DFT results

When Cu2AlBS4 in I-4 (-0.8% biaxial strain in the (001) plane) is calculated with DFT-HSE06, the length of lattice vector a is 5.126 Å, the unit-cell parameter c is 9.890 Å, the density ρ is 3.746 g cm⁻³, the average distance from each atom to its closest neighbor is 2.070 Å, the distance from copper to the closest atom in its first coordination shell is 2.286 Å and the distance from copper to the furthest atom in its first coordination sphere is 2.335 Å.
We ran DFT-HSE06 on InAlOs₂O₈ in P1̄ (remark: doubtful) and found that its theoretical energy gap is 0.94 eV.
We ran DFT-HSE06 on AlInSc₃N₅ in I4mm and found that its lowest Γ-point phonon frequency excluding acoustic modes (imaginary reported as negative) is -126.5 1/cm.
When CaPtMnSi2 in I-4m2 is calculated with MACE-MPA-0 (machine-learned potential), the C44 is 63.10 GPa, the Hill-averaged Poisson ratio is 0.256, the speed of sound (longitudinal, polycrystalline) is 5.155 km s⁻¹, the polycrystalline shear wave velocity is 2.951 km s⁻¹ and the ΘD (elastic) is 379.5 K.
When W₂InScO₈ in P3̄m1 is calculated with DFT-HSE06, the theoretical energy gap is 4.75 eV.
When AgPt₂Sc in I4/mmm is calculated with vdW-DF3-opt1, the average volume per atom is 16.3 A^3/atom.
We ran DFT-PBEsol on AgRh₃ in Cmmm and found that its E_f is 0.25 eV per atom.
When HfZnN₂ in I4₁/amd is calculated with PET-OMat-S (machine-learned potential), the average volume per atom is 11.6 A^3/atom.
We ran vdW-DF-cx on PtTiSi in F4̄3m (remark: doubtful: it includes the strain energy of another functional's geometry) and found that its ΔE relative to Pnma is 105.8 meV atom⁻¹.
We ran SCAN on LiRhF4 in Cmmm (+2.4% uniaxial strain along [010], other dimensions held) and found that its theoretical energy gap is 1.86 eV.
When CdPbSe₂ in R3̄m is calculated with GLLB-SC, the direction-averaged hole mass mh (harmonic mean) is 0.515 m_0.
We ran DFT-PBEsol on MoHf₂ in P4/mmm (remark: without LO-TO splitting) and found that its highest-frequency Γ mode without LO–TO splitting is 164 1/cm.
We ran DFT-HSE06 on CuPt₂Ni in Pmmm (remark: without LO-TO splitting) and found that its highest-frequency Γ mode without LO–TO splitting is 228 1/cm.
We ran PET-MAD-S 1.6 (machine-learned potential) on VNbN₂ in P3m1 and found that its C44 is 26.73 GPa, its Hill-averaged Poisson ratio is 0.420, its speed of sound (longitudinal, polycrystalline) is 6.760 km s⁻¹, its polycrystalline shear wave velocity is 2.507 km s⁻¹ and its ΘD (elastic) is 372.0 K.
When Sc3GaAlN5 in I4mm is calculated with mTASK, the direction-averaged hole mass mh (harmonic mean) is 0.348 m_0.
We ran DFT-PBEsol on CuRuY in Imma (+1% biaxial strain in the (001) plane) (remark: without LO-TO splitting) and found that its highest-frequency Γ mode without LO–TO splitting is 261 1/cm.
We ran DFT-PBEsol on TiHf₃C₂Ge₂ in P3m1 and found that its C44 is 117.9 GPa, its Hill-averaged Poisson ratio is 0.242, its speed of sound (longitudinal, polycrystalline) is 5.355 km s⁻¹, its polycrystalline shear wave velocity is 3.126 km s⁻¹ and its ΘD (elastic) is 419.4 K.
When SnSrTeO₆ in P312 is calculated with PBE0-1/3, the C33 is 108.2 GPa, the C44 is 40.87 GPa, the Hill-averaged Poisson ratio is 0.289, the speed of sound (longitudinal, polycrystalline) is 5.564 km s⁻¹, the polycrystalline shear wave velocity is 3.030 km s⁻¹ and the ΘD (elastic) is 413.4 K.
When In₃CuLu in I4mm is calculated with PET-MAD-S 1.6 (machine-learned potential), the modulus of rigidity (Hill average) is 26.38 GPa, the VRH-averaged elastic modulus E is 70.53 GPa, the C11 is 109.8 GPa, the C12 is 55.05 GPa, the C13 is 52.47 GPa and the C33 is 108.5 GPa.
When CdAu2Al in P4/mmm is calculated with DFT-r2SCAN, the E_f is -0.27 eV per atom.
We ran DFT-r2SCAN on Cd₃MgS₂Se₂ in R3m and found that its E_f is -0.98 eV per atom.
When Pt₂Fe in Immm is calculated with SCAN (remark: doubtful: it includes the strain energy of another functional's geometry), the E_f is -0.35 eV per atom.
We ran HSE12 on LiH₂N in Cm and found that its theoretical energy gap is 4.41 eV.
We ran PET-OMat-S+D3(BJ) (machine-learned potential) on stannite Cu2CdGeSe4 in I-42m (+1.6% uniaxial strain along [100]) (remark: without LO-TO splitting) and found that its highest-frequency Γ mode without LO–TO splitting is 265 1/cm. When unstrained Cu2CdGeSe4 (Pmn21) is measured, the highest zone-centre phonon is 277 cm⁻¹ (powder, 295 K, micro-Raman).
We ran r2SCAN+SOC on Pt₃YP in P4mm and found that its N(E) within ~0.2 eV of EF is 0.447 states/eV per atom.
When In3NAs2 in Imm2 is calculated with DFT-r2SCAN, the average volume per atom is 23.4 A^3/atom.
We ran rVV10 on MoWSnS₆ in Cm (-1% uniaxial strain along [010]) and found that its strain energy is 1.053 meV atom⁻¹ and its axial stress under uniaxial loading (tensile positive) is -1.671 GPa.
When stannite Ag2CdGeSe4 in I-42m is calculated with PET-OMAD-S (machine-learned potential), the E_f is -0.26 eV per atom.
We ran DFT-PBEsol on HgMgS₂ in Pmmn and found that its average volume per atom is 19.2 A^3/atom.
When TiHfZr2 in P4/mmm (on the lattice of ScHfZr2) is calculated with HISS+SOC, the N(E) within ~0.2 eV of EF is 1.200 states/eV per atom and the Fermi velocity averaged over the Fermi surface is 3.796 10⁵ m/s.
When Bi2OS2 in Ibam (+3% shear strain between [100] and [001]) is calculated with DFT-r2SCAN, the average distance from each atom to its closest neighbor is 2.435 Å, the distance from bismuth to the closest atom in its first coordination shell is 2.296 Å and the distance from bismuth to the furthest atom in its first coordination sphere is 2.391 Å.
When Al₃AgCu₂ in P4/mmm is calculated with DFT-r2SCAN, the N(E) within ~0.2 eV of EF is 0.313 states/eV per atom, the direction-averaged Drude plasma frequency is 7.401 eV, the bare in-plane plasma frequency ωp,ab is 7.432 eV, the ρ × λ (directional average) is 9.298 10⁻¹⁶ Ω m² and the (ρλ)_ab is 9.115 10⁻¹⁶ Ω m².